DFT results

Crystal	Space group	Case	experiment	Functional	Remark	Result
BP2	Cmc21	-	-	r²SCAN+rVV10	-	sliding energy barrier 3.40 meV/Å²; sliding barrier ΔE_slide (larger value if there are two inequivalent gaps) 3.40 meV/Å²
hexagonal NbLi2Se2Br	P63/mmc, No. 194	-	-	HSE06+D3	-	calculated energy gap 1.55 eV
ilmenite-type magnesium metagermanate	R-3, No. 148	-	volume 9.67 Å³/atom (diffraction)	HSE06 hybrid DFT	-	atomic volume 9.7 Å³ per atom
orthorhombic silyl fluoride	Cmc21, No. 36	-	-	rev-vdW-DF2	-	total magnetic moment per atom 0.00 μB per atom
monoclinic ZrSmF7	P21, No. 4	-	-	PBE0	4f moments left out	total magnetic moment per atom 0.00 μB per atom
orthorhombic CoTiB4	Cmmm, No. 65	-	-	DFT (PBE)	-	total magnetic moment per atom 0.00 μB per atom
orthorhombic Mn3BaO4	Pmn21, No. 31	-	-	r²SCAN+U	-	ρ 4.93 g/cm^3; E_compound − E_competing phases 51 meV per atom
rhombohedral VFeO3	R3c, No. 161	-	VFeO3 (phase not stated): saturation moment per atom 0.03 μB (4.2 K, at 11 kG, weak net moment, vibrating coil magnetometer)	PBE+U	-	largest site-resolved magnetic moment 3.76 Bohr magnetons; Js 0.00 T; energetic preference for ferromagnetism over the lowest-lying alternative ordering -182 meV per magnetic atom
Cd3Si8P8Br6	P312	-	-	r²SCAN+rVV10	-	ρ 3.46 g/cm^3; E_compound − E_competing phases 14 meV per atom; atomisation energy per atom 3.66 eV per atom
orthorhombic YSbO3	Pnma, No. 62	-	-	r2SCAN meta-GGA	-	ρ 5.82 g/cm^3; E_compound − E_competing phases 151 meV per atom; atomisation energy per atom 5.60 eV per atom
monoclinic VRaHO2	C2/m, No. 12	-	-	r²SCAN+U+rVV10	-	largest site-resolved magnetic moment 1.32 Bohr magnetons; Js 0.00 T; energetic preference for ferromagnetism over the lowest-lying alternative ordering -94 meV per magnetic atom
RbInO2	R-3m	-	-	r2SCAN meta-GGA	-	calculated minimum direct band gap 2.94 eV
PbFeO(BO3)	Pnma	-	-	r2SCAN meta-GGA	-	E_f -1.78 eV per atom
rhombohedral Y2SbAs	R-3m, No. 166	-	-	r²SCAN+rVV10	-	ρ 5.78 g/cm^3; E_compound − E_competing phases 21 meV per atom; atomisation energy per atom 5.23 eV per atom; density of states at the Fermi level 0.11 per eV per atom
trigonal Mo3Se4Cl4	P3m1, No. 156	-	-	r²SCAN+rVV10	-	E_f -0.97 eV per atom
rhombohedral TaFeMn2O6	R3, No. 146	-	-	r2SCAN meta-GGA	-	E_f -2.29 eV per atom
hexagonal cesium manganese iodide	P63/mmc, No. 194	-	-	r²SCAN+rVV10	-	total magnetic moment per atom 0.00 μB per atom
rhombohedral Al2CdSeS3	R-3m, No. 166	-	-	r2SCAN meta-GGA	-	E_f -1.07 eV per atom
cubic CaKAs	F-43m, No. 216	-	-	HSE06 hybrid DFT	-	calculated minimum direct band gap 2.26 eV
tetragonal Be2CdMgTe4	I-4, No. 82	-	-	r2SCAN meta-GGA	-	r2SCAN high-frequency relative permittivity 6.65
orthorhombic Mo2MnO4	Cmcm, No. 63	-	-	r²SCAN+U	-	atomic volume 11.4 Å³ per atom
CsFeSi2O6	P1	-	-	r²SCAN+U	-	atomic volume 16.5 Å³ per atom
pyrite-type silicon diphosphide	Pa-3, No. 205	-	SiP2 (phase not stated): bulk modulus 128.4 GPa (298 K)	DFT (PBE)	-	bulk modulus K 110 GPa
tetragonal Zn2SiS4	I-42m, No. 121	-	-	r2SCAN meta-GGA	-	ρ 3.29 g/cm^3; E_compound − E_competing phases 4 meV per atom; atomisation energy per atom 3.66 eV per atom
monoclinic Cd2AsBr2	P21/c, No. 14	-	-	r²SCAN+rVV10	-	calculated energy gap 1.43 eV
tetragonal ZnGdSi	I-4m2, No. 119	-	-	r2SCAN meta-GGA	-	ρ 6.95 g/cm^3; E_compound − E_competing phases 36 meV per atom; atomisation energy per atom 4.04 eV per atom; density of states at the Fermi level 0.40 per eV per atom
triclinic Na2SiSe3	P-1, No. 2	-	-	r2SCAN meta-GGA	-	atomic volume 30.4 Å³ per atom
monoclinic ferric molybdate	Pm, No. 6	element: Fe	-	r²SCAN, contact part	-	Fermi contact hyperfine field at Fe 27.9 T
trigonal Pt2RhCe	P3121, No. 152	-	-	r2SCAN meta-GGA	-	atomic volume 17.3 Å³ per atom
monoclinic OsAsSe	P21/c, No. 14	-	-	r2SCAN meta-GGA	-	E_f -0.30 eV per atom
thortveitite-type chromium(II) diphosphate	-	-	Cr2P2O7 (C2/c): volume 11.83 Å³/atom (140 K, diffraction)	r²SCAN+U+rVV10	-	atomic volume 11.6 Å³ per atom
Cs2InGaBr6	Fm-3m	-	-	HSE06 hybrid DFT	-	calculated minimum direct band gap 2.11 eV